Calculated properties

Zn2SSe (P3m1), -4.5% biaxial strain in the (0001) plane | PBE | lattice constant a: 3.771 Å | lattice constant c: 6.658 Å | density: 4.898 g/cm³ | mean distance to the nearest neighbour: 2.351 Å | shortest distance from Zn to its first shell of neighbours: 2.332 Å | longest distance from Zn to its first shell of neighbours: 2.466 Å
orthorhombic CrO3 (chromium oxide) (#40) | r2SCAN+D3(BJ) | lattice constant a: 5.722 Å | lattice constant b: 8.299 Å | lattice constant c: 4.691 Å | density: 2.981 g/cm³ | longest distance from Cr to its first shell of neighbours: 1.751 Å [lab value: a = 5.743, b = 8.557, c = 4.789 Å (diffraction, on the paper's own axes), density = 2.74 g/cm³]
24R-SiC, -1.5% biaxial strain in the (0001) plane | PBEsol | lattice constant a: 3.035 Å | lattice constant c: 60.64 Å | density: 3.304 g/cm³ | mean distance to the nearest neighbour: 1.866 Å | shortest distance from Si to its first shell of neighbours: 1.865 Å | longest distance from Si to its first shell of neighbours: 1.890 Å [lab value: unstrained SiC (27R, R3m): a = 3.073, c = 67.86 Å; unstrained SiC (4H, P63mc): density = 3.2 g/cm³]
LuGaO3 (P3m1), -2.4% biaxial strain in the (0001) plane | PBEsol (remark: doubtful) | lattice constant a: 3.224 Å | lattice constant c: 6.605 Å | mean distance to the nearest neighbour: 1.948 Å
rhombohedral ZnTlGaO4 (zinc thallium gallium oxide) (#160) | PBE | lattice constant a: 3.429 Å | lattice constant c: 26.29 Å | density: 7.508 g/cm³ | mean distance to the nearest neighbour: 2.024 Å | shortest distance from Zn to its first shell of neighbours: 2.003 Å | longest distance from Zn to its first shell of neighbours: 2.041 Å
orthorhombic TiRuIr2O8 (titanium ruthenium iridium oxide) (#47) | PBE | lattice constant a: 3.118 Å | lattice constant b: 6.447 Å | lattice constant c: 6.449 Å | density: 8.472 g/cm³ | mean distance to the nearest neighbour: 1.976 Å | shortest distance from Ru to its first shell of neighbours: 1.959 Å
rhombohedral CuBiSbCl (#160), at 1 GPa | PBE | lattice constant a: 4.069 Å | lattice constant c: 25.45 Å | density: 5.866 g/cm³ | mean distance to the nearest neighbour: 2.581 Å
monoclinic SnPtSe4 (tin platinum selenide) (#13), -0.8% uniaxial strain along [010] | rev-vdW-DF2 | lattice constant a: 5.867 Å | lattice constant b: 7.579 Å | lattice constant c: 6.554 Å | density: 7.213 g/cm³ | mean distance to the nearest neighbour: 2.565 Å | shortest distance from Sn to its first shell of neighbours: 2.715 Å
trigonal Mg2SiO4 (#164) | PBEsol | lattice constant a: 5.947 Å | lattice constant c: 4.791 Å | density: 3.184 g/cm³ | mean distance to the nearest neighbour: 1.774 Å | shortest distance from Mg to its first shell of neighbours: 2.049 Å | longest distance from Mg to its first shell of neighbours: 2.211 Å [lab value: Mg2SiO4 (olivine, Pnma): density = 3.224 g/cm³ (single crystal, 298 K, bulk density of crystal)]
orthorhombic Ti2N2O (#36) | PBE | lattice constant a: 10.10 Å | lattice constant b: 6.052 Å | lattice constant c: 5.465 Å | density: 2.779 g/cm³ | mean distance to the nearest neighbour: 1.860 Å | shortest distance from Ti to its first shell of neighbours: 1.826 Å
hexagonal ScFe6Ge6 (scandium iron germanide) (#191) | PBE | lattice constant a: 5.064 Å | lattice constant c: 8.103 Å | density: 7.528 g/cm³ | mean distance to the nearest neighbour: 2.524 Å | shortest distance from Fe to its first shell of neighbours: 2.489 Å | longest distance from Fe to its first shell of neighbours: 2.643 Å [lab value: a = 5.069, c = 8.077 Å (HfFe6Ge6 type)]
orthorhombic HfGeSi2O8 (#44), -2% biaxial strain in the (001) plane | PBEsol | lattice constant a: 6.043 Å | lattice constant b: 6.267 Å | lattice constant c: 5.881 Å | density: 6.490 g/cm³ | mean distance to the nearest neighbour: 1.806 Å | shortest distance from Si to its first shell of neighbours: 1.750 Å
orthorhombic Ca2Fe5B4 (calcium iron boride) (#69) | PBE | lattice constant a: 5.131 Å | lattice constant b: 9.512 Å | lattice constant c: 10.72 Å
monoclinic SnSi6C3 (#8), at 3 GPa | PBEsol | lattice constant a: 12.57 Å | lattice constant b: 2.831 Å | lattice constant c: 8.997 Å | density: 4.015 g/cm³ | mean distance to the nearest neighbour: 1.918 Å | shortest distance from C to its first shell of neighbours: 1.648 Å
trigonal MgZn3S4 (magnesium zinc sulfide) (#156), -1.5% biaxial strain in the (0001) plane | PBEsol | lattice constant a: 3.774 Å | lattice constant c: 12.72 Å | density: 3.690 g/cm³ | mean distance to the nearest neighbour: 2.322 Å | shortest distance from Mg to its first shell of neighbours: 2.379 Å | longest distance from Mg to its first shell of neighbours: 2.450 Å
trigonal TaC (tantalum carbide) (#156) | PBEsol | lattice constant a: 3.399 Å | lattice constant c: 27.43 Å | density: 11.67 g/cm³ | mean distance to the nearest neighbour: 2.067 Å | shortest distance from C to its first shell of neighbours: 2.053 Å | longest distance from C to its first shell of neighbours: 2.088 Å [lab value: TaC (fcc, Fm-3m): density = 14.5 g/cm³]
trigonal MgZnO2 (magnesium zinc oxide) (#156), at 5 GPa | PBE | lattice constant a: 3.264 Å | lattice constant c: 5.125 Å | density: 4.273 g/cm³ | mean distance to the nearest neighbour: 1.970 Å | shortest distance from Mg to its first shell of neighbours: 1.960 Å | longest distance from Mg to its first shell of neighbours: 1.978 Å
trigonal TaNbCN (#156), at 2.5 GPa | PBEsol | lattice constant a: 3.000 Å | lattice constant c: 5.429 Å | density: 11.76 g/cm³ | mean distance to the nearest neighbour: 2.192 Å | shortest distance from C to its first shell of neighbours: 2.185 Å | longest distance from C to its first shell of neighbours: 2.185 Å
orthorhombic Li5Cl4Br (#71), at 10 GPa | PBEsol | lattice constant a: 3.405 Å | lattice constant b: 4.820 Å | lattice constant c: 17.01 Å | density: 3.050 g/cm³ | mean distance to the nearest neighbour: 2.372 Å | shortest distance from Br to its first shell of neighbours: 2.410 Å
hexagonal Ti9V4Si (titanium vanadium silicide) (#194) | PBE | lattice constant a: 7.957 Å | lattice constant c: 8.307 Å
tetragonal HfTiS4 (hafnium titanium sulfide) (#115), at 16 GPa | PBE | lattice constant a: 4.147 Å | lattice constant c: 5.969 Å | density: 5.736 g/cm³ | mean distance to the nearest neighbour: 2.418 Å | shortest distance from Hf to its first shell of neighbours: 2.452 Å | longest distance from Hf to its first shell of neighbours: 2.452 Å
orthorhombic Pb2ZrHfO6 (lead zirconium hafnium oxide) (#25), +0.8% uniaxial strain along [001] | PBE | lattice constant a: 4.146 Å | lattice constant b: 8.296 Å | lattice constant c: 4.299 Å | density: 8.760 g/cm³ | mean distance to the nearest neighbour: 2.147 Å | shortest distance from O to its first shell of neighbours: 1.982 Å
WReO6 (P4/mmm), at 7.5 GPa | PBE | lattice constant a: 3.776 Å | lattice constant c: 7.555 Å | density: 7.184 g/cm³ | mean distance to the nearest neighbour: 1.881 Å | shortest distance from W to its first shell of neighbours: 1.888 Å | longest distance from W to its first shell of neighbours: 1.908 Å
calcite-type ScBO3, at 1.5 GPa | PBE | lattice constant a: 4.791 Å | lattice constant c: 15.39 Å | density: 3.379 g/cm³ | mean distance to the nearest neighbour: 1.537 Å | shortest distance from O to its first shell of neighbours: 1.387 Å | longest distance from O to its first shell of neighbours: 1.387 Å [lab value: ScBO3 (R-3c) at ambient pressure: a = 4.748, c = 15.262 Å (diffraction); ScBO3 (calcite type, R-3c) at ambient pressure: density = 3.45 g/cm³]